First-principles data

zinc-blende InAs, -1% uniaxial strain along [111] by PET-MAD-S 1.6+D3(BJ) (machine-learned potential) (remark: without LO-TO splitting) -> top zone-centre optical mode 213 cm-1; vs experiment: unstrained InAs (zinc blende, F-43m): highest zone-centre phonon 217.3 cm⁻¹ (300 K, Raman)
SiSn (space group C2/c), -0.5% biaxial strain in the (001) plane by MACE-MPA-0 (machine-learned potential) -> elastic strain energy 0.322 meV atom⁻¹, avg. in-plane stress (+ = tension) -0.381 GPa
ordered Si₂.₅Ge₀.₅N₄ (space group Pm, monoclinic), +3% biaxial strain in the (001) plane by r2SCAN meta-GGA -> maximum first-shell bond length around germanium 1.853 Å, lattice strain Δd/d0 of the (001) planes -2.158 %
ScTaO₄ (space group P1̄, triclinic) by SevenNet-l3i5 (machine-learned potential) -> formation energy from the elements -3.17 eV per atom
galena (PbS), -1.5% biaxial strain in the (001) plane by DFT (PBE) -> elastic strain energy 5.978 meV atom⁻¹, avg. in-plane stress (+ = tension) -2.321 GPa
tetragonal WSi2 (space group I4/mmm), -3% uniaxial strain along [100] by rev-vdW-DF2 -> N(E) within ~0.2 eV of EF 0.128 states/eV per atom, elastic strain energy 15.51 meV atom⁻¹, uniaxial normal stress (compression negative) -12.15 GPa
Mn₃FePd₃Ni (space group Imm2, orthorhombic), -1.5% uniaxial strain along [100] by PET-OMat-S (machine-learned potential) (remark: not the ground state) -> elastic strain energy 0.975 meV atom⁻¹, uniaxial normal stress (compression negative) -1.420 GPa
CoCuAl2 (space group R3m) by EAM (force field) (remark: doubtful: it relaxed to a cell whose proportions differ from the given one's by over 8%) -> bulk modulus K 88 GPa
BrF3 (space group Cmc21), +3% uniaxial strain along [001] by PBEsol+D3 -> computed smallest direct gap 2.375 eV
BaAlBO3F2 (space group P-62c), +0.75% uniaxial strain along [0001] by r2SCAN meta-GGA -> mean atomic volume 12.1 Å³ per atom; vs experiment: unstrained BaAlBO3F2 (P63/m): volume 12.12 Å³/atom (diffraction)
NiIrZnSi (space group F4̄3m, cubic), at 6 GPa by DFT (PBE) -> length of lattice vector a 5.860 Å, ρ_calc 11.37 g/cm3, mean nearest-neighbour distance 2.537 Å, ⟨d⟩ from the Ir site to its 8 NNs 2.537 Å
Sr2HfTiO6 (space group Pmm2), -1.5% biaxial strain in the (001) plane by DFT (PBEsol) (remark: doubtful) -> mh* (harmonic average over directions) 1.320 mₑ
ordered In₀.₅Al₀.₅P₀.₅As₀.₅ (space group Pmm2, orthorhombic) by r2SCAN meta-GGA -> mean atomic volume 24.2 Å³ per atom
Cd₂ZnS₂Se (space group Imm2, orthorhombic), -3.6% uniaxial strain along [010], other dimensions held by DFT (PBEsol) (remark: doubtful) -> static k value 9.7
orthorhombic ZnSiN2 (space group Pna21), -3% uniaxial strain along [001], other dimensions held by PBE+D3 -> mh* (harmonic average over directions) 1.062 mₑ, elastic strain energy 12.19 meV atom⁻¹, uniaxial normal stress (compression negative) -12.87 GPa
ordered Ga₀.₈₇₅Al₀.₁₂₅P₀.₃₇₅As₀.₆₂₅ (space group Cm, monoclinic) by r2SCAN+D3(BJ) -> mh* (harmonic average over directions) 0.188 mₑ